Calculated properties

| compound | space group | theory | atomic volume [Å³/atom] | measured |
|---|---|---|---|---|
| Ni2TiTe2 | C2/m | r2SCAN+rVV10 | 20.2 | - |
| antifluorite lithium sulfide | - | r²SCAN | 15.4 | volume = 15.62 Å³/atom (diffraction) |